{"compound": "InAl4SbAs4", "space_group": "Imm2", "system": "biaxially strained by +1% in the (001) plane", "method": "PET-OMat-S (machine-learned potential)", "elastic strain energy [meV atom⁻¹]": 1.402, "average in-plane stress (σxx + σyy)/2 (tensile > 0) [GPa]": 0.861}
{"compound": "CsKCu2Cd2S4", "space_group": "Cmm2", "method": "HSE06", "V/N [A^3/atom]": 26.8}
{"compound": "zinc tin antimonide", "space_group": "I-42d", "system": "uniaxial strain ε = -1% along [110]", "method": "r2SCAN", "softest optical mode frequency at q = 0 (negative if unstable) [1/cm]": 48.56}
{"compound": "RaPtBr6", "space_group": "R-3m", "method": "SOGGA", "remark": "doubtful", "average electron effective mass [m_e]": 0.33}
{"compound": "In2TeSe", "space_group": "P4mm", "method": "MACE-MPA-0 (machine-learned potential)", "softest optical mode frequency at q = 0 (negative if unstable) [1/cm]": 28.57}
{"compound": "Ga4B2As3Sb3", "space_group": "P3m1", "method": "PET-OMat-S (machine-learned potential)", "softest optical mode frequency at q = 0 (negative if unstable) [1/cm]": 30.62}
{"compound": "Hf2ZrCuN", "space_group": "P4/mmm", "method": "PBEsol", "B0 [GPa]": 167}
{"compound": "Na6S2Se", "space_group": "I4/mmm", "method": "r2SCAN", "calculated minimum direct energy gap [eV]": 2.914}
{"compound": "AuCu2Zn", "space_group": "Pmmm", "method": "optB88-vdW", "calculated energy band gap [eV]": 0.00}
{"compound": "YTaN2O", "space_group": "Pmc2_1", "method": "PBEsol", "average electron effective mass [m_e]": 0.61}
{"compound": "CaFe2O4-type strontium indate", "system": "uniaxial strain ε = -1.2% along [001]", "method": "r2SCAN", "remark": "without LO-TO splitting", "highest Γ-point phonon frequency [1/cm]": 618}
{"compound": "zinc telluride", "space_group": "F-43m", "system": "P = 2 GPa", "experiment": "ZnTe (zincblende, F-43m) at ambient pressure: band gap 2.3 eV", "method": "LDA", "calculated energy band gap [eV]": 1.24}
{"compound": "MgY3O", "space_group": "Pm-3m", "method": "r2SCAN", "longitudinal sound speed in the polycrystalline material [km s⁻¹]": 5.685, "polycrystalline transverse sound velocity [km s⁻¹]": 3.444, "θD^el [K]": 400.8}
{"compound": "InAl4Sb5", "space_group": "I-4m2", "method": "r2SCAN+D3(BJ)-ATM", "V/N [A^3/atom]": 30.2}
{"compound": "NbRu2Cu", "space_group": "P4/mmm", "method": "PET-OMat-S (machine-learned potential)", "elastic tensor component C44 [GPa]": 149.2, "ν (Hill average)": 0.296, "longitudinal sound speed in the polycrystalline material [km s⁻¹]": 5.833, "polycrystalline transverse sound velocity [km s⁻¹]": 3.140, "θD^el [K]": 429.5}
{"compound": "Mo2Si", "space_group": "I4/mcm", "method": "SevenNet-l3i5 (machine-learned potential)", "softest optical mode frequency at q = 0 (negative if unstable) [1/cm]": 132.0}
{"compound": "SnMo3Se2Te6", "space_group": "P3m1", "method": "r2SCAN+rVV10", "remark": "doubtful", "N(E) within ~0.4 eV of EF [states/eV per atom]": 0.226}
{"compound": "La3Cu2", "space_group": "Fmmm", "method": "HSE12s", "N(E) within ~0.4 eV of EF [states/eV per atom]": 0.992}
{"compound": "ScCo3B2", "space_group": "P6/mmm", "method": "r2SCAN", "N(E) within ~0.4 eV of EF [states/eV per atom]": 0.559, "ω_max(Γ) of the simulation cell [1/cm]": 721.0}
{"compound": "Mg2CrSO8", "space_group": "Amm2", "method": "r2SCAN", "B0 [GPa]": 72}
{"compound": "tungsten", "space_group": "Im-3m", "system": "uniaxial strain ε = -0.5% along [111]", "experiment": "unstrained W (Im-3m): volume 15.85 Å³/atom (298 K, diffraction)", "method": "r2SCAN", "V/N [A^3/atom]": 15.9}
{"compound": "Cs2H2FCl3", "space_group": "Fmm2", "system": "uniaxial strain ε = +2.4% along [100]", "method": "PET-OMat-S (machine-learned potential)", "V/N [A^3/atom]": 29.9}
{"compound": "Ga5PAsSb3", "space_group": "Imm2", "system": "P = 1 GPa", "method": "PET-OMAD-S (machine-learned potential)", "V/N [A^3/atom]": 25.0}
{"compound": "Li2TiTeO6", "space_group": "R3", "method": "MACE-MPA-0 (machine-learned potential)", "formation energy [eV per atom]": -2.16}